crystal, symmetry, system, method, remark, result, measured
GeSnO2Br2, P4mm, -, DFT-LDA, -, computed E_gap 0.00 eV, -
Ba3Ga2O6, I4/mmm, at 20 GPa, r2SCAN meta-GGA, -, CBM effective mass 0.50 m0, -
ordered Hg0.25Zn0.75S, P3m1, +2% biaxial strain in the (0001) plane, r2SCAN meta-GGA, -, wavenumber of the lowest-lying optical phonon at the Brillouin zone centre (negative if imaginary) 29.19 cm⁻¹; mean electronic dielectric constant ε∞ 6.130; long-wavelength refractive index n∞ averaged over polarisation directions 2.476, -
Fe6In2SnPb3, Imm2, at 6 GPa, SevenNet-0 (machine-learned potential), not the ground state, atomic volume 18.2 Å³/atom, -
C4H16B5NO11, P1, -, MN15-L, -, computed minimum direct band gap 3.398 eV, -
SrCu2GeSb2, P-3m1, -, r2SCAN meta-GGA, -, elastic constant C33 63.04 GPa; elastic constant C44 12.85 GPa; Poisson's ratio from the Hill-averaged bulk and shear moduli 0.374; polycrystalline longitudinal sound velocity 3.514 km/s; shear sound speed (polycrystalline) 1.576 km/s; Debye temperature ΘD from the average sound velocity 187.0 K, -
Hf3ZrCN2, R3m, +4.5% uniaxial strain along [11-20], DFT (PBEsol), -, density of states N(E) averaged over approximately EF ± 0.2 eV 0.407 states/eV per atom; strain-induced change in total energy 19.81 meV per atom; stress along the uniaxial loading direction (positive for tension) 12.32 GPa, -
cubic Cs2CuSbCl6, -, -, DFT (PBEsol), -, formation energy -1.34 eV per atom, -
Mo4WAl, C2/m, -1% biaxial strain in the (001) plane, DFT-LDA, -, density of states N(E) averaged over approximately EF ± 0.2 eV 0.562 states/eV per atom, -
rhombohedral graphite (C), R-3m, -1.5% uniaxial strain along [11-20], optB88-vdW, -, strain-induced change in total energy 6.350 meV per atom; stress along the uniaxial loading direction (positive for tension) -15.75 GPa, -
Ta4TiPt3, Cmmm, -, PBEsol+DMFT, -, long-time d-shell moment in the paramagnet (maximum over sites) 0.149 Bohr magnetons; largest unscreened (instantaneous) d-shell local moment 1.580 Bohr magnetons; m*/m_band 1.042, -
BaSrCa4P4, C2/m, -, HSE06 hybrid DFT, -, lattice constant a 17.40 angstrom; b-axis lattice constant 4.738 angstrom; cell length c 8.199 angstrom; crystal density 2.837 g/cm³; average nearest-neighbor distance 2.942 angstrom; conventional-cell β 118.1 °, -
Mn2Co2Ni5, C2/m, -, MACE-MPA-0 (machine-learned potential), -, atomic volume 11.4 Å³/atom, -
BaGe2Te3, P-3m1, -, B1WC, -, computed minimum direct band gap 1.687 eV, -
Na2ThAs2, P-3m1, on the lattice of Na2ThP2, DFT (PBEsol), -, incompressibility 65 GPa, -
NbOI2, C2/m, on the lattice of NbOBr2, rev-vdW-DF2, -, computed E_gap 0.54 eV, "NbOI2 (C2): optical gap = 1.74 eV (nanostructure, 100 nm, optical absorption)"
Li2CaAg2As2, R-3m, +1.5% uniaxial strain along [0001], r2SCAN meta-GGA, -, lattice constant a 4.440 angstrom; cell length c 23.41 angstrom; crystal density 5.228 g/cm³; average nearest-neighbor distance 2.697 angstrom; shortest Ag nearest-neighbour distance 2.594 angstrom; longest Ag–neighbour distance in the first coordination sphere 2.741 angstrom, -
MgHgSeTe, Pmm2, on the lattice of CdHgSeTe, DFT (PBEsol), without LO-TO splitting, highest-frequency Γ mode without LO–TO splitting 256 cm⁻¹, -
delafossite YCuO2, R-3m, +3% biaxial strain in the (0001) plane, HSE06 hybrid DFT, -, out-of-plane strain ε⊥ for the (0001) orientation -1.786 %, -
Ta2WVTe8, P3m1, "+1.6% biaxial strain in the (0001) plane, other dimensions held", r²SCAN+rVV10, "doubtful: the cells may be in different spin or electronic states, so their differences needn't come from the stated change", density of states N(E) averaged over approximately EF ± 0.4 eV 0.362 states/eV per atom; spin polarization near the Fermi level 11.16 %; strain-induced change in total energy 0.333 meV per atom, -
HfPdAgAl, P-42m, -, DFT (PBEsol), -, atomic volume 16.7 Å³/atom, -
CoPd3Ni3, R3m, -, EAM (force field), -, elastic constant C44 45.47 GPa; Poisson's ratio from the Hill-averaged bulk and shear moduli 0.350; polycrystalline longitudinal sound velocity 4.716 km/s; shear sound speed (polycrystalline) 2.266 km/s; Debye temperature ΘD from the average sound velocity 323.3 K, -
ordered SnSe0.2Te0.8, R-3m, -, MACE-MPA-0 (machine-learned potential), -, Hill shear modulus 20.62 GPa; Young's modulus (Voigt–Reuss–Hill average) 52.60 GPa; elastic constant C11 65.97 GPa; elastic constant C12 21.15 GPa; elastic constant C13 31.01 GPa; elastic constant C33 53.24 GPa, -
SnMgSSe, -, "free-standing 2D crystal, +1.5% biaxial strain in its plane", r2SCAN meta-GGA, -, wavenumber of the lowest-lying optical phonon at the Brillouin zone centre (negative if imaginary) 35.90 cm⁻¹, -
Ag2SnCl6, R-3, -3% biaxial strain in the (0001) plane, r²SCAN+D3(BJ), -, atomic volume 23.0 Å³/atom, -
Zr4AsSe5, C2/m, -2.4% biaxial strain in the (001) plane, r2SCAN meta-GGA, -, atomic volume 23.1 Å³/atom, -
AuAlTi2O6, P4/mmm, at 6 GPa, OFR2, -, computed E_gap 0.00 eV, -
Cu3AsS4, P-43m, -, HSEsol, -, computed E_gap 0.00 eV, Cu3AsS4 (Pmn21): band gap = 1.24 eV
Nb6MoCu5, Immm, -, DFT (PBEsol), -, density of states N(E) averaged over approximately EF ± 0.4 eV 0.792 states/eV per atom, -
Hf3Cr2C2N3, R3m, -, SCAN+rVV10, -, net magnetization 0.53 Bohr magnetons per atom, -
ScNbF8, Amm2, -, DFT (PBEsol), -, wavenumber of the lowest-lying optical phonon at the Brillouin zone centre (negative if imaginary) 70.48 cm⁻¹; mean electronic dielectric constant ε∞ 2.837; long-wavelength refractive index n∞ averaged over polarisation directions 1.684, -
Ga2AlPS3, Cm, -, evGW@r²SCAN, -, computed minimum direct band gap 3.016 eV, -